As measured, TaTc (Pm-3m) has a volume of 15.96 Å³/atom (diffraction). We ran r2SCAN+rVV10 on cubic TaTc (Pm-3m, #221) and found that its volume is 15.8 Å³ per atom.
We ran the study of a defect (r2SCAN+rVV10, against HSE06's band edges) on a substitutional phosphorus impurity at the sulfur site (P<sub>S</sub>) in tetragonal RbLiS (P4/nmm, #129) and found that its defect's formation energy in mid-gap, under the growth that favours it is 1.07 eV.
When orthorhombic GaOCl (Pmmn, #59) is calculated with HSE06 hybrid DFT, the theoretical band gap is 5.35 eV.
We ran r2SCAN meta-GGA on Mg5Pd4Pt2Hg (P4mm) and found that its formation energy is -0.67 eV per atom.
We ran VASP (PBEsol with hybrid band edges) on ZnO grown in a hydrogen ambient (10^0 bar, 1000 °C, anion share 1) with Na at a doping level of 10^15.6 cm⁻³ and given a post-growth anneal at 700 °C (remark: hydrogen from H2 or its compound with the anion, whichever gives it the lower chemical potential) and found that its acceptor level is 0.579 eV.
When trigonal Na<sub>2</sub>Ca<sub>2</sub>Eu (P-3m1, #164) is calculated with r2SCAN meta-GGA (remark: the magnetic order is undecided), the largest atomic moment is 7.39 μB, the magnetisation is 0.46 T, the size of the spin polarisation at Fermi level is 37 % and the lead of parallel spins over the best other order is 2 meV per magnetic atom.
We ran r2SCAN+U on rhombohedral CoAlO<sub>3</sub> (R-3, #148) and found that its formation energy is -2.26 eV per atom.
We ran r2SCAN meta-GGA on DyPt2Ge2 (P4/nmm) and found that its volume is 18.3 Å³ per atom.
When double perovskite Ba<sub>2</sub>InSbO<sub>6</sub> is calculated with r2SCAN+rVV10, the magnetic moment is 0.00 μB per atom.
In experiments on ThSi2 (I41/amd), the density is 7.79 g/cm³ (tetragonal). When alpha-ThSi<sub>2</sub> is calculated with r2SCAN+rVV10, the density is 7.83 g/cm³, the energy above competing phases is 14 meV/atom, the cohesive energy is 5.99 eV/atom and the states at Fermi level is 0.68 per eV per atom.
We ran Quantum ESPRESSO (PBE, equivalent core) on a surface of HO–Si–Si–CH<sub>3</sub> dimers strained by +1.5% and found that its Si 2p shift of the left atom is 0.88 eV and its Si 2p shift of the right atom is 0.22 eV.
When trigonal CaMg<sub>2</sub>S<sub>3</sub> (P-3m1, #164) is calculated with r2SCAN+rVV10, the formation energy is -1.93 eV per atom.